Calculations on ZnMoV₂ in Immm with BEEF-vdW yield a volume per atom of 14 Å^3/atom.
Calculations on Ga2Se2Te in I41md (-4.5% biaxial strain in the (110) plane, other dimensions held) with PET-MAD-S 1.6 (machine-learned potential) (remark: without LO-TO splitting) yield a highest phonon wavenumber at q = 0 (without LO–TO splitting) of 300 cm-1.
Calculations on cubic perovskite MoBaO₃ in Pm3̄m (+3.6% biaxial strain in the (001) plane) with TPSS yield a calculated band gap of 0.0 eV.
Calculations on GeSn₄C in Cm (at 3 GPa) with v2-sregTM yield a calculated band gap of 0.0 eV.
With DFT (PBEsol), we obtain for MgAg2GeSe4 in I-42m a lowest zone-center optical phonon frequency (negative if imaginary) of 31.37 cm-1.
With rMS-RPBEl, we obtain for alpha-tantalum a volume per atom of 18 Å^3/atom. Experiment gives Ta (Im-3m) a volume of 18.06 Å³/atom (diffraction).
Calculations on Cd₃Se₂Te in P3m1 (+3% biaxial strain in the (0001) plane, other dimensions held) with bond-order (force field) (remark: without LO-TO splitting) yield a highest phonon wavenumber at q = 0 (without LO–TO splitting) of 203 cm-1.
Calculations on InKH₂ in Cmcm with r2SCAN meta-GGA yield an enthalpy of formation of -0.2 eV/atom.